Computed values

MACE-MPA-0 (machine-learned potential) predicts that Ba₃Hf₂SnO₉ (barium hafnium tin oxide) in P4/mmm (remark: without LO-TO splitting) has a highest zone-center phonon frequency of 706 cm⁻¹.

DFT-PBE predicts that Pb₂HfTiO₆ (lead hafnium titanium oxide) in R3m has a mean electron effective mass of 1.23 electron masses.

DFT (r2SCAN) predicts that titanium disulphide (TiS₂) in Pca2₁ (using the HfS₂ cell parameters) has a mean electron effective mass of 1.94 electron masses. Experiment gives TiS2 (C6 (CdI2 type), P-3m1) an electron mass of 1.5 m_e (9e+20 carriers per cm³, 298 K, n-type, slightly Ti-rich).

DFT (r2SCAN) gives ordered HgS₀.₆Se₀.₄ in I-4m2 an elastic constant C44 of 21.15 GPa, a Poisson's ratio (Hill average) of 0.383, a longitudinal speed of sound in a polycrystal of 3.107 km/s, a transverse speed of sound in a polycrystal of 1.352 km/s and an elastic Debye temperature of 150.8 K.

DFT (r2SCAN) predicts that kappa-aluminium oxide has a longest distance from Al to its first shell of neighbours of 2.241 Å.

PET-OMat-S (machine-learned potential) predicts that nitratine (nitrate of soda) in R-3c (at 8 GPa) has a volume of 11 Å³ per atom. Experimentally, NaNO3 (R-3c) at ambient pressure has a volume of 12.28 Å³/atom (diffraction).

DFT-PBE gives GeSi₂O₆ in C2 (biaxially strained by -0.75% in the (001) plane) an energy relative to the unstrained cell of 0.581 meV/atom and a mean in-plane stress, positive in tension of -0.578 GPa.

PET-OMAD-S (machine-learned potential) predicts that ZnPbSTe in R3m has a volume of 24 Å³ per atom.

DFT-PBEsol predicts that rock-salt titanium(IV) carbide has a volume of 10 Å³ per atom. In the lab, it shows a volume of 10.13 Å³/atom (diffraction).

PET-OMat-S (machine-learned potential) predicts that the Ir-Rh-Cu compound IrRhCu₆ in P-6m2 (biaxially strained by +2.4% in the (0001) plane) has a volume of 13 Å³ per atom.

HSE06@PBE predicts that LiMg₆GaO₈ (lithium magnesium gallium oxide) in P4/mmm has a calculated band gap of 4.1 eV.

PET-OMAD-S (machine-learned potential) predicts that tantalum(V) oxide (Ta₂O₅) in Cmmm (under uniaxial strain of +3% in the [100] direction, other dimensions fixed) has a lowest optical phonon at the zone centre (negative if imaginary) of -66.72 cm⁻¹.

DFT-PBE predicts that RuCoNiAl3 in P4mm (on the lattice of RuIrNiAl3) has a mean distance to the nearest neighbour of 2.559 Å and a mean distance from the Co site to its 14 nearest neighbours of 2.733 Å.

PBE0@PBE predicts that W₃MoS₄Se₄ in Cm has a calculated smallest direct gap of 2.482 eV.

revTPSS predicts that Ti₃Mo₃Si₅ (titanium molybdenum silicide) in Cm (at 3 GPa) has a density of states within about 0.4 eV of the Fermi level of 0.644 states/eV per atom.

HSE06@PBE gives silver indium molybdate (AgInMo₂O₈) in I-4 (at 5 GPa) a calculated smallest direct gap of 2.505 eV.